Calculated properties

Task: estimate the r2SCAN+U result for MgMnFeO4 in Imma.
Answer: maximum local magnetic moment 3.99 μ_B, μ0M 0.00 T and ferromagnetic stabilization energy relative to the lowest competing magnetic order -21 meV per magnetic atom

Task: estimate the DFT-r2SCAN result for W3MoC4 in P-6m2.
Answer: ρ_calc 13.88 g cm⁻³, formation energy with respect to competing phases 1 meV per atom, cohesive energy (E_coh) 7.67 eV per atom and electronic DOS g(EF) 0.16 per eV per atom

Q: What does r2SCANh give for trigonal CaGaGeH in P3m1, #156?
A: The heat of formation is -0.54 eV per atom.

Task: estimate the r2SCAN+rVV10 result for monoclinic Zn(OH)2 in Cm, #8.
Answer: heat of formation -1.30 eV per atom
As measured, Zn(OH)2 (I, P212121) has a formation enthalpy of -153.5 kcal/mol (298 K, stable form).

Task: estimate the r2SCAN+U result for orthorhombic K2W4O13 in Fmm2, #42.
Answer: calculated min. direct gap 2.31 eV

Q: What does DFT-r2SCAN give for orthorhombic RhZnSi in Pnma, #62 (treated as non-magnetic)?
A: The V/N is 14.3 Å³ per atom.

Task: estimate the r2SCAN+rVV10 result for orthorhombic K2NaS3 in Amm2, #38.
Answer: ρ_calc 2.01 g cm⁻³, formation energy with respect to competing phases 30 meV per atom and cohesive energy (E_coh) 3.10 eV per atom

Task: estimate the DFT-r2SCAN result for Pa2TiO6 in C2/c.
Answer: heat of formation -3.67 eV per atom

Task: estimate the r2SCAN+U result for beta-Fe2O3.
Answer: ρ_calc 5.07 g cm⁻³
When Fe2O3 (hematite, R-3c) is measured, the density is 5.2 g/cm³ (298 K).

Q: What does a learned potential, on a structure that the potential relaxed and DFT didn't give for V3Sn2Se2 in R-3m?
A: The mean atomic volume of the structure optimised with a machine-learned potential and not with DFT is 18.47 Å³ per atom, the MLFF formation energy E_form of the MLFF-optimised structure without DFT re-optimisation is -0.424 eV per atom and the ΔE_MLIP vs. competing phases (MLIP-relaxed, not DFT-relaxed) is 106 meV per atom.

Q: What does DFT-r2SCAN give for chalcopyrite MgSiN2?
A: The ρ_calc is 3.16 g cm⁻³, the formation energy with respect to competing phases is 33 meV per atom and the cohesive energy (E_coh) is 5.33 eV per atom.
Experimentally, MgSiN2 (Pna21) has a density of 3140 kg/m³ (ceramic, 300 K).

Task: estimate the DFT-r2SCAN result for orthorhombic ErAlSi in Cmcm, #63 (remark: 4f moments left out).
Answer: magnetic moment 0.00 Bohr magnetons per atom

Q: What does r2SCAN+rVV10 give for tetragonal FeClF2 in P4212, #90?
A: The heat of formation is -2.09 eV per atom.

Task: estimate the DFT-r2SCAN result for cubic PmAu4Zn in F-43m, #216 (remark: 4f moments left out).
Answer: magnetic moment 0.00 Bohr magnetons per atom

Q: What does DFT-HSE06 give for monoclinic Cd3Sb2 in P21/m, #11?
A: The calculated min. direct gap is 0.33 eV.

Q: What does r2SCAN+rVV10 give for KSb4F13 in I4/m?
A: The ρ_calc is 4.70 g cm⁻³, the formation energy with respect to competing phases is 63 meV per atom and the cohesive energy (E_coh) is 3.87 eV per atom.
Experimentally, KSb4F13 (I-4) has a density of 4.32 g/cm³ (measured density).

Task: estimate the DFT-r2SCAN result for hexagonal CeCo4B in P6/mmm, #191.
Answer: maximum local magnetic moment 1.90 μ_B, μ0M 0.51 T and magnitude of the spin polarization at the Fermi level 58 %
When CeCo4B (P6/mmm) is measured, the saturation moment per atom is 0.183 μB (CeCo4B type, 4.2 K).

Task: estimate the DFT-r2SCAN result for double perovskite LiLa2RuO6.
Answer: heat of formation -2.73 eV per atom

Q: What does r2SCAN+rVV10 give for Sb2O3 in Pccn?
A: The calculated min. direct gap is 2.30 eV.
In experiments on Sb2O3 (Pccn), the optical gap is 3.32 eV (taking the transition as direct, at an unstated temperature, by diffuse reflectance, on a powder).

Task: estimate the r2SCAN+rVV10 result for trigonal Ta5C2PCl in P-3m1, #164.
Answer: heat of formation -0.85 eV per atom

Q: What does r2SCAN+rVV10 give for orthorhombic RbNaCu2O4 in Cmmm, #65?
A: The ρ_calc is 3.93 g cm⁻³, the formation energy with respect to competing phases is 54 meV per atom and the cohesive energy (E_coh) is 3.82 eV per atom.

Task: estimate the DD-r2SCANH with spin-orbit coupling result for cuprite (Cu2O).
Answer: calculated Eg 1.73 eV
When it is measured, the band gap is 2.2 eV (direct).

Q: What does DFT-r2SCAN give for monoclinic CuPO4 in C2/c, #15?
A: The ρ_calc is 3.53 g cm⁻³, the formation energy with respect to competing phases is 73 meV per atom and the cohesive energy (E_coh) is 4.70 eV per atom.

Task: estimate the DFT-r2SCAN result for chalcopyrite BeGeN2.
Answer: magnetic moment 0.00 Bohr magnetons per atom